Simulation summary

With WC, we obtain for VMoSi (Pnma) (on the lattice of HfMoSi) a theoretical VBM–CBM gap of 0.0 eV.

Calculations on monoclinic C₅H₈Cl₈Ta₂O₅ (P2₁/c) with PET-OMat-S+D3(BJ) (machine-learned potential) (remark: without LO-TO splitting) yield a highest-frequency Γ mode without LO–TO splitting of 3143 1/cm.

In the lab, TiB2 (P6/mmm) shows a formation enthalpy of -323.84 kJ/mol (AlB2 type, 298 K). Calculations on AlB2-type TiB2 (P6/mmm) with TM yield a heat of formation of -1.1 eV atom⁻¹.

Calculations on Ga2AsBi (I-42d) with DFT-HSE06 yield a heat of formation of -0.2 eV atom⁻¹.

With DFT-r2SCAN, we obtain for tetragonal Fe₄Pt₃Ni (I4/mmm) a magnetization M of 1.7 μB per atom.

With rev-vdW-DF2, we obtain for Zr2I4BrCl (Pm) (at 6 GPa) a theoretical VBM–CBM gap of 0.0 eV.

With DFT-HSE06, we obtain for L12 AgCu₃ a compression modulus of 114 GPa.

Calculations on orthorhombic MnCo (Pnma) with DFT-r2SCAN yield a DOS near EF (about ±0.2 eV) of 0.974 states/eV per atom, a Hill-averaged shear modulus GH of 173.7 GPa, a modulus of elasticity (Hill average) of 438.6 GPa, a Poisson's ratio (Voigt–Reuss–Hill average) of 0.263, an aggregate compressional wave velocity VP of 7.585 km/s and a polycrystalline transverse sound velocity of 4.302 km/s.

Calculations on orthorhombic Al₂Ga₂N₂PAs (Amm2) (ordered Amm2 structure with 50% unlike-atom pairs) with MACE-MPA-0 (machine-learned potential) (remark: doubtful: it relaxed to a cell whose proportions differ from the given one's by over 8%) yield a heat of formation of -0.5 eV atom⁻¹.

With PBE0, we obtain for Li2InScSSe3 (P1) a theoretical VBM–CBM gap of 4.0 eV.

Calculations on tetragonal InMn₂Rh₃ (P4/mmm) (uniaxial [001] strain of -0.8%) with DFT-PBEsol yield a cell length a of 3.060 Å, a c-axis length of 9.142 Å, a density of 10.35 g/cm^3, a mean nearest-neighbour (NN) spacing of 2.621 Å, a shortest In–neighbor distance in the first coordination shell of 2.748 Å and a distance from In to its farthest first-shell neighbor of 3.123 Å.

When C18H12N2O2 (P-1) is measured, the volume is 9.83 Å³/atom (diffraction). With rVV10, we obtain for triclinic C₁₈H₁₂N₂O₂ (P1̄) a cell volume per atom of 9 Å³/atom.